{"formula": "CaAu5Zn", "sg": "I-4m2", "xc": "r2SCAN meta-GGA", "energy of formation [eV per atom]": -0.45}
{"formula": "zinc-blende AlAs", "sg": "No. 216", "case": "-3% strain applied along the [110] axis", "xc": "r2SCAN meta-GGA", "static permittivity": 10.1, "measured": "unstrained AlAs (zincblende, F-43m): static permittivity 10.06"}
{"formula": "Nowotny–Juza LiCdP", "xc": "DFT-LDA", "volume [Å³ per atom]": 17.7}
{"formula": "WTi3N4", "sg": "No. 156", "xc": "r2SCAN meta-GGA", "energy of formation [eV per atom]": -1.18}
{"formula": "La6Al2O", "sg": "No. 225", "xc": "WC", "density of states within about 0.2 eV of the Fermi level [states/eV per atom]": 1.047}
{"formula": "KSnO3", "sg": "No. 99", "xc": "HSE06 hybrid DFT", "density of states within about 0.2 eV of the Fermi level [states/eV per atom]": 0.874}
{"formula": "CaCd2ZnSe4", "sg": "No. 160", "xc": "WC", "mean electron mass [electron masses]": 0.10}
{"formula": "CuPd2", "sg": "No. 139", "case": "fixed PtPd2 cell", "xc": "revTPSS", "calculated band gap [eV]": 0.00}
{"formula": "ZrGaIn2", "sg": "No. 139", "xc": "GGA-PBEsol", "volume [Å³ per atom]": 20.1}
{"formula": "AlCl2I", "sg": "No. 12", "xc": "GW (G0W0 from PBE)", "calculated band gap [eV]": 6.26}
{"formula": "As3S3O2", "sg": "No. 139", "xc": "vdW-DF", "remark": "doubtful: it includes the strain energy of another functional's geometry", "energy of formation [eV per atom]": -0.40}
{"formula": "BaMn2Sn2", "sg": "No. 139", "case": "strained +2.25% in shear between [100] and [001]", "xc": "PBEsol+DMFT", "largest lasting moment of a d shell in the paramagnet [μB]": 3.763, "largest instantaneous moment of a d shell [μB]": 3.853}
{"formula": "BaSr", "sg": "P-3m1", "xc": "HSE03+SOC", "density of states within about 0.2 eV of the Fermi level [states/eV per atom]": 1.379, "mean Fermi velocity [10⁵ m/s]": 2.065}
{"formula": "D019 Fe3Sn", "sg": "No. 194", "case": "+1% strain applied along the [1-100] axis", "xc": "PET-OMat-S (machine-learned potential)", "volume [Å³ per atom]": 14.0, "measured": "unstrained Fe3Sn (P63/mmc): volume 13.98 Å³/atom (diffraction)"}
{"formula": "monoclinic HfO2", "sg": "P21/c", "case": "at 2 GPa", "xc": "DFT-LDA", "volume [Å³ per atom]": 11.0, "measured": "HfO2 (P21/c) at ambient pressure: volume 11.53 Å³/atom (diffraction)"}
{"formula": "In2AlGaSe6", "sg": "No. 1", "xc": "r2SCAN meta-GGA", "mean electron mass [electron masses]": 0.19}
{"formula": "VAl", "sg": "No. 11", "case": "fixed NbAl cell", "xc": "r2SCAN meta-GGA", "density of states within about 0.2 eV of the Fermi level [states/eV per atom]": 0.659, "mean Fermi velocity [10⁵ m/s]": 2.804}
{"formula": "Ba2Ga4TeSe7", "sg": "Pm", "xc": "GGA-PBEsol", "bulk modulus [GPa]": 29}
{"formula": "ReNbB2", "sg": "No. 38", "xc": "GGA-PBEsol", "lowest optical phonon at the zone centre (negative if imaginary) [cm⁻¹]": 184.1}
{"formula": "HgMn3STe3", "sg": "No. 38", "case": "fixed HgZn3STe3 cell", "xc": "r2SCAN+rVV10", "net moment [μB per atom]": 1.87}
{"formula": "ZrMn2O6", "sg": "P-31m", "xc": "HSE06 hybrid DFT", "remark": "not the ground state; without LO-TO splitting", "top optical phonon [cm⁻¹]": 781}
{"formula": "ZnCN2", "sg": "No. 166", "xc": "PBEsol+U", "remark": "doubtful", "hole mass (harmonic mean over directions) [m_e]": 0.921}
{"formula": "CsLiGeF6", "sg": "P312", "case": "-3% biaxial strain in the (0001) plane", "xc": "SevenNet-l3i5 (machine-learned potential)", "volume [Å³ per atom]": 16.8}
{"formula": "KNbO3", "sg": "R-3", "xc": "HSE06 hybrid DFT", "calculated band gap [eV]": 5.50}